Simulation summary

| Crystal | Symmetry | System | Theory | Result | observed |
|---|---|---|---|---|---|
| trigonal Te | P3121 | (10-11) surface, 17.9 Å film | DFT-PBEsol | specific surface energy 0.62 J m-2 | - |
| MgZn2O3 | P3m1 | Ga substitutional on Zn (GaZn) (site 2 of 4), 1 in 12 | DFT-PBEsol | calculated maximum bandgap in the neighbourhood of the Fermi energy 0.988 eV; calculated E_gap (HOMO-LUMO) 0.000 eV | MgZn2O3 (alloy, P63mc): band gap 3.99 eV (film, optical transmission) |
| Li3Ga2AlO6 | C2/m | (010)-oriented surface, 8.6 Å film | PBE+D3(BJ) | calculated energy band gap 2.70 eV | - |
| Ga3ScAl2N6 | P31m | (10-10)-oriented surface, 14.5 Å film | DFT-PBEsol | EA 3.66 eV | - |